Computed values

Na$_2$Te (P6$_3$/mmc)
functional: SevenNet-0 (machine-learned potential)
stiffness matrix element C11: 25.44 GPa
stiffness matrix element C12: 25.69 GPa
stiffness matrix element C13: 9.94 GPa
stiffness matrix element C33: 27.64 GPa
stiffness matrix element C44: 9.55 GPa

PdPtCo$_2$ (Pmmm), biaxial ε$_∥$ = +1.5%, (001) plane
functional: revTPSS
magnetization M: 1.14 Bohr magnetons per atom

InScY$_2$N$_4$ (Cm), -0.75% uniaxial deformation along [100]
functional: DFT-PBE
atomic volume: 13.5 Å^3/atom

W$_4$S$_5$Se$_3$ (Cm), Cm ordering, 25% unlike pairs
functional: MACE-MPA-0+D3(BJ) (machine-learned potential)
atomic volume: 18.7 Å^3/atom

MoTiC$_2$ (P4/mmm)
functional: WC
D(E) averaged from about 0.2 eV below to about 0.2 eV above E$_F$: 0.406 states/eV per atom
mean Fermi velocity ⟨v$_F$⟩: 6.260 10⁵ m/s

TaPbS2 (P63/mmc), -2.4% biaxial strain in the (0001) plane
functional: DFT-PBE
D(E) averaged from about 0.2 eV below to about 0.2 eV above E$_F$: 0.347 states/eV per atom
mean in-plane normal stress in the tension-positive convention: -5.101 GPa

β-Si3N4 (P63/m)
functional: non-SCC DFTB (tight binding)
atomic volume: 10.5 Å^3/atom
experimental value: volume = 10.42 Å³/atom (diffraction)

MoW$_3$O$_{12}$ (P4/mmm), 9 GPa
functional: HSE06@PBE
computed minimum direct energy gap: 1.924 eV

BiSbSeTe$_2$ (Cm), (001) in-plane biaxial strain of +3%, no out-of-plane cell relaxation
functional: PET-OMat-S+D3(BJ) (machine-learned potential)
E(ε) − E(0): 11.78 meV atom⁻¹
mean in-plane normal stress in the tension-positive convention: 1.728 GPa

VMo$_2$WTe$_8$ (Pm)
functional: PBE+D3(BJ)
D(E) averaged from about 0.4 eV below to about 0.4 eV above E$_F$: 0.363 states/eV per atom

CSi$_2$O$_6$ (C222), 2 GPa
functional: DFT-HSE06
computed E$_{gap}$: 7.93 eV

Ge5HfN8 (I-4)
functional: PET-MAD-S 1.6 (machine-learned potential)
lowest zone-center optical phonon frequency (negative if imaginary): 80.77 cm-1

NiAl$_2$ (P-3m1)
functional: DFT-PBEsol
product of resistivity and electron mean free path in the ab plane: 9.607 10⁻¹⁶ Ω m²
ρλ along the c-axis: 8.805 10⁻¹⁶ Ω m²

In$_2$TeSe (R3m)
functional: DFT (LDA)
remark: doubtful: the gap is so narrow that the bands may be crossed or inverted
computed minimum direct energy gap: 0.131 eV

Ga$_3$InS$_4$ (P3m1)
functional: PBE+D3(BJ)
lowest zone-center optical phonon frequency (negative if imaginary): 22.17 cm-1

Heusler AlRu$_2$Ti
functional: r2SCAN+rVV10
atomic volume: 13.8 Å^3/atom

ScAlN2 (P4/mmm), +1.2% biaxial strain in the (100) plane
functional: SevenNet-l3i5 (machine-learned potential)
E(ε) − E(0): 4.223 meV atom⁻¹
mean in-plane normal stress in the tension-positive convention: 5.435 GPa

Mo2SSe3 (P-6m2), +1.5% biaxial strain in the (0001) plane
functional: HSE06@PBE
computed minimum direct energy gap: 1.320 eV

NbTaLi$_2$O$_6$ (R-3), (0001) in-plane biaxial strain of +4.5%, no out-of-plane cell relaxation
functional: DFT-PBEsol
average distance from each atom to its closest neighbor: 2.043 Å
minimum first-shell distance around Nb: 2.004 Å
longest Nb bond length in the first coordination shell: 2.004 Å

Al5Sb3As2 (I-4m2)
functional: DFT-PBE
E$_{form}$: -0.27 eV atom⁻¹

marcasite-type CoSb$_2$, +1% uniaxial deformation along [010]
functional: DFT-PBEsol
longest Co bond length in the first coordination shell: 2.531 Å
mean strain normal to the load axis: -0.178 %

In2PSb (R3m), at 4 GPa
functional: DFT-PBEsol
atomic volume: 27.7 Å^3/atom

Fe$_2$Sr$_3$O$_6$ (I4/mmm)
functional: DFT-PBE
remark: doubtful: it includes the strain energy of another functional's geometry
E$_{form}$: -2.11 eV atom⁻¹
experimental value: formation enthalpy = -684.6 kcal/mol (298 K)

tetragonal CsErSe4 (P4/nbm), +1.6% uniaxial deformation along [001]
functional: DFT-PBEsol
remark: not the ground state
magnetization M: 0.45 Bohr magnetons per atom